Calculated properties

NbTi3O8 (C2/m) | DFT (PBEsol) (remark: doubtful) | electronic density of states near the Fermi level (within about 0.4 eV) 0.353 states/eV per atom
(11-20)-oriented SnGe2S3 surface (P3m1), 5.8 Å thick film | DFT (PBE) | electron affinity 3.93 eV
Sb3GaSe4Te2 (Cm) | rev-vdW-DF2 | ΔEf -0.23 eV atom⁻¹
anti-CdCl2-type Cs2O (R-3m) | SevenNet-0+D3(BJ) (machine-learned potential) | volume per atom 35.0 Å³/atom; vs expt.: volume = 33.10 Å³/atom (diffraction)
HgPd, (110)-oriented film, around 11 angstroms thick, outermost mercury swapped out for iron | DFT-LDA | net magnetic moment μ 0.72 μ_B/atom
MgGaInO4 (R3m) | PBE0@PBE | computed bandgap energy 4.35 eV
HfTiN2 (P-6m2), (11-20) surface, 6.1 Å film | DFT (PBE) | electronic density of states near the Fermi level (within about 0.2 eV) 0.644 states/eV per atom
AlGaO3 (R32) | r²SCAN+D4 | harmonic average of the effective mass of holes over crystal directions 1.526 m_e
SnCdSb2 (P3m1) | PET-OMat-S (machine-learned potential) | bulk elastic modulus 35 GPa
Fe2LaCeSi2 (P4mm), strontium-on-lanthanum substitution, sublattice concentration 1/4 | DFT (PBEsol) | lattice parameter a 4.034 Å | unit-cell edge length c 6.872 Å | mean dopant-site bond length (CN = 10) 3.188 Å | relative change in volume per atom 0.803 %
(010)-oriented SnS surface (Pnma), 4.0 Å thick film | PET-OMat-S (machine-learned potential) | surface energy σ 0.21 J/m2
β-quartz GeO2 (P6_222) | HSE06@PBE | computed bandgap energy 5.13 eV; vs expt.: GeO2 (rutile, P42/mnm): band gap = 4.68 eV (10 K, optical absorption)
(11-20)-oriented 2H-AlCuO2 surface (P6_3/mmc), 5.8 Å thick film | rigid-ion Morse (force field) | surface energy σ 1.34 J/m2
Al2InScN4 (I-4), neutral nitrogen vacancy, 32-atom supercell, elemental reference states | PET-OMat-S (machine-learned potential) | ΔEf 2.85 eV
SnSi2Ge3 (P3m1), neutral O interstitial, 24-atom cell | r2SCAN meta-GGA | maximum change in position of a host atom 0.441 Å
Al6As2PSb3 (Cm) | HSE06 hybrid DFT | computed bandgap energy 1.18 eV